When NiAs-type TiAs is calculated with PET-MAD-S 1.6 (machine-learned potential), the volume is 18 Å3/atom.
We ran SevenNet-0 (machine-learned potential) on tetragonal GeBiSbS4 in I-4m2, no. 119 and found that its volume is 25 Å3/atom.
When rutile MgF2 in P42/mnm (+0.5% biaxial strain in the (001) plane) is calculated with PBE+D3(BJ), the volume is 11 Å3/atom. As measured, unstrained MgF2 (P42/mnm) has a volume of 10.88 Å³/atom (diffraction).
When hexagonal Sc2GaAlO6 in P-6m2, no. 187 is calculated with SevenNet-0 (machine-learned potential), the volume is 11 Å3/atom.
We ran PBE+D3(BJ) on trigonal Hg3SeTe2 in P3m1, no. 156 and found that its volume is 33 Å3/atom.
We ran DFT (r2SCAN) on orthorhombic YTaO4 in Pmn21, no. 31 and found that its volume is 22 Å3/atom. Measurements on YTaO4 (P2/c) find a volume of 12.22 Å³/atom (diffraction).
When rhombohedral Bi2SSeTe in R3m, no. 160 is calculated with PET-MAD-S 1.6+D3(BJ) (machine-learned potential), the volume is 29 Å3/atom.
When trigonal YMoSe3 in P3m1, no. 156 (+1.2% biaxial strain in the (0001) plane) is calculated with PBE+D3(BJ), the volume is 26 Å3/atom.
We ran DFT (PBEsol) on triclinic Al5InAs3P3 in P1, no. 1 (+3.6% uniaxial strain along [100]) and found that its volume is 23 Å3/atom.
When monoclinic In4GaAsSb4 in Cm, no. 8 is calculated with DFT (PBEsol), the volume is 32 Å3/atom.
We ran DFT (r2SCAN) on monoclinic Sn6Ge2SSe5Te2 in Pm, no. 6 and found that its volume is 29 Å3/atom.
When B2 TiZn is calculated with DFT (r2SCAN), the volume is 15 Å3/atom.
We ran DFT-LDA on CsKMgSe2 in P-4m2 (at 1.5 GPa) and found that its volume is 31 Å3/atom.
We ran PBE+D3 on alpha-GaN (-1.5% biaxial strain in the (11-20) plane) and found that its volume is 11 Å3/atom. Experimentally, unstrained GaN (P63mc) has a volume of 11.52 Å³/atom (diffraction).
When cubic ordered Cs0.5K0.5 in Pm-3m, no. 221 (-2% biaxial strain in the (001) plane) is calculated with DFT (PBEsol), the volume is 89 Å3/atom.
When orthorhombic ordered Zr0.5Ti0.5O2 in Cmmm, no. 65 (+3% uniaxial strain along [001]) is calculated with DFT-LDA, the volume is 11 Å3/atom.
We ran DFT (PBEsol) on rhombohedral AgFeO2 in R-3m, no. 166 (+3% uniaxial strain along [1-100]) and found that its volume is 11 Å3/atom. Experiment gives unstrained AgFeO2 (R-3m) a volume of 12.39 Å³/atom (diffraction).
We ran MACE-MPA-0 (machine-learned potential) on half-Heusler IrMnSb in F-43m (+2.4% uniaxial strain along [001]) and found that its volume is 19 Å3/atom.
When orthorhombic AlB7P8 in Pmm2, no. 25 (at 1 GPa) is calculated with GFN1-xTB (tight binding), the volume is 16 Å3/atom.
When trigonal ordered Mg0.375Zn0.625O in P3m1, no. 156 (+3% uniaxial strain along [1-100]) is calculated with DFT (PBE), the volume is 12 Å3/atom.
We ran PET-MAD-S 1.6 (machine-learned potential) on tetragonal VMoSe5 in I4mm, no. 107 and found that its volume is 35 Å3/atom.
We ran DFT (PBEsol) on VSe in P63/mmc and found that its volume is 17 Å3/atom. In the lab, it shows a volume of 16.59 Å³/atom (diffraction).
When SrAl2HfO6 in P4/mmm (at 3 GPa) is calculated with DFT (PBE), the volume is 10 Å3/atom.
When tetragonal Rb2CsScF6 in I4/m, no. 87 is calculated with DFT (r2SCAN), the volume is 20 Å3/atom.
We ran MACE-MPA-0 (machine-learned potential) on monoclinic InAl3AsBi3 in Cm, no. 8 (+1.2% biaxial strain in the (001) plane) and found that its volume is 32 Å3/atom.
We ran vdW-DF on tetragonal LaGaO3 in I4/mcm, no. 140 and found that its volume is 13 Å3/atom. When LaGaO3 (Pnma) is measured, the volume is 11.74 Å³/atom (diffraction).
We ran PET-MAD-S 1.6 (machine-learned potential) on Cs4TiSnCl12 in P4/mmm and found that its volume is 31 Å3/atom.
When CuPt-ordered Ga0.5In0.5As is calculated with PBEsol+D3, the volume is 25 Å3/atom.
When Ge3Si2C3 in P3m1 is calculated with DFT (PBEsol), the volume is 14 Å3/atom.
When hexagonal ZnIn2SnO6 in P-6m2, no. 187 is calculated with r²SCAN+D3(BJ)-ATM, the volume is 13 Å3/atom.
We ran DFT (PBEsol) on Mg in Im-3m and found that its volume is 22 Å3/atom. Experiment gives Mg (P63/mmc) a volume of 23.24 Å³/atom (diffraction).
We ran rSCAN on rhombohedral MgSnCSe in R3m, no. 160 (-0.8% uniaxial strain along [11-20]) and found that its volume is 22 Å3/atom.